DFT results

FePd3Cu (C2/m) by BEEF-vdW -> magnetization M 0.73 Bohr magnetons per atom
tetragonal FeCo$_2$Pt (P4/mmm), Zn atom occupying a Fe lattice site, doped with 25% zinc by r2SCAN -> density of states within about 0.4 eV of the Fermi energy 0.721 states/eV per atom, spin polarization near E$_F$ -66.22 %, total spin moment m$_s$ of the cell 25.15 μB, largest atomic spin magnetic moment 3.118 μB
rhombohedral PtTe (R$\bar{3}$m), Re atom occupying a Pt lattice site, site fraction 1/14 by r2SCAN+rVV10 -> unit cell dimension a 3.973 Å, lattice parameter c 20.21 Å, ⟨d⟩ from the doped site to its 6 NNs 2.650 Å, lattice volume change on a per-atom basis 0.401 %
trigonal Ba$_3$Ta$_2$TiO$_9$ (P$\bar{3}$m1) by TASK -> density of states within about 0.4 eV of the Fermi energy 0.247 states/eV per atom
trigonal InSb (P3m1), Te atom occupying an In lattice site, site fraction 1/18 by TM (remark: doubtful: the moment doesn't fit the electron count, so bands are partly filled on this k-mesh) -> total spin moment m$_s$ of the cell 0.750 μB, largest atomic spin magnetic moment 0.139 μB
tetragonal Sc$_3$RuPt$_2$ (P4/mmm) by r2SCAN -> density of states within about 0.2 eV of the Fermi energy 0.332 states/eV per atom
chalcopyrite CuInS2 (I-42d), Ag substituting for In, 1 in 8 by r2SCAN -> unit cell dimension a 5.506 Å, lattice parameter c 11.12 Å, ⟨d⟩ from the doped site to its 4 NNs 2.498 Å, lattice volume change on a per-atom basis -0.665 %
orthorhombic In$_2$PAs (Pmm2), neutral In on the P site (site 2 of 3), supercell of 32 atoms by r2SCAN -> average nearest-neighbor outward relaxation at the defect site 0.175 Å, displacement d$_{max}$ of the most displaced host atom 0.210 Å
triclinic ThTa$_2$O$_7$ (P$\bar{1}$), neutral Th monovacancy, supercell of 40 atoms by DD-r2SCANH (remark: doubtful) -> calculated largest eigenvalue gap in the neighborhood of the Fermi level 2.423 eV
Cr$_2$GaC MAX phase (P6$_3$/mmc) by PBEsol -> unit cell dimension a 2.831 Å, lattice parameter c 12.38 Å [observed: a = 2.884, c = 12.605 Å (powder XRD)]
Pb4SeTe3 (Pm) by LDA (VWN) -> calculated energy of the lowest unoccupied state relative to the highest occupied state 0.176 eV
CdAs2 (I4122), Cl substituting for As, 1 in 16 by PBEsol -> calculated energy of the lowest unoccupied state relative to the highest occupied state 0.000 eV
tetragonal Na$_2$CdTiO$_4$ (I$\bar{4}$), N atom occupying an O lattice site, site fraction 1/16 by EV93 -> total spin moment m$_s$ of the cell 0.999 μB, largest atomic spin magnetic moment 0.544 μB
orthorhombic V$_6$AlFeN$_2$ (Amm2) by HISS -> mean atomic volume 11.0 Å³ per atom
orthorhombic Ti$_4$AgCu$_3$Al$_4$ (Amm2), neutral Al monovacancy (next to 1 Ag, 2 Al, 3 Cu and 6 Ti), supercell of 36 atoms by r2SCAN -> average nearest-neighbor outward relaxation at the defect site -0.038 Å, displacement d$_{max}$ of the most displaced host atom 0.133 Å
orthorhombic Ta$_2$Nb$_3$Ru (Cmmm), (010) facet, 13.6 Å slab by BEEF-vdW -> density of states within about 0.2 eV of the Fermi energy 0.875 states/eV per atom